compound	symmetry	system	method	result	lab value
chalcopyrite magnesium silicon arsenide	-	-4.5% biaxial strain in (100), no Poisson relaxation	DFT-HSE06	onset of strong absorption (10 per μm) 3.225 eV; reflectance at 589 nm 26.20 %; refractive index at 589 nm 3.097; extinction coefficient at 589 nm 0.001; refractive index at 193 nm 2.044; extinction coefficient at 193 nm 2.625	-
orthorhombic CaPdAgSn2	F222	ordered variant in I-4m2	DFT-PBEsol	density of states within about 0.4 eV of the Fermi level 0.451 states/eV per atom	-
tetragonal Fe4CoNi15	P4/mmm	-3% uniaxial deformation along [110], cell otherwise fixed	MEAM (force field)	energy relative to the unstrained cell 11.26 meV/atom; uniaxial stress, positive in tension -11.35 GPa	-
AlB2-type chromium diboride	P6/mmm	-1% (0001) biaxial strain	MACE-MPA-0 (machine-learned potential)	volume 7.4 Å³ per atom	unstrained CrB2 (P6/mmm): volume 7.82 Å³/atom (diffraction)
rhombohedral In2RuAlO6	R-3	fixed Bi2RuAlO6 cell	DFT-r2SCAN	mean distance to the nearest neighbour 2.027 Å; mean distance from the In site to its 6 nearest neighbours 2.292 Å	-
orthorhombic W2CoPt	Pmmm	fixed W2IrPt cell	LAK	calculated band gap 0.00 eV	-
monoclinic V2Sn3Te10	C2/m	-	rVV10	density of states within about 0.4 eV of the Fermi level 0.771 states/eV per atom; spin polarisation near the Fermi level 20.72 %; largest spin moment on one atom 1.290 μB	-
Ni3Sn	Fm-3m	-	DFT-r2SCAN	energy of formation -0.07 eV per atom	Ni3Sn (LT, P63/mmc): formation enthalpy -93.8 kJ/mol, or -0.243 eV/atom (298 K)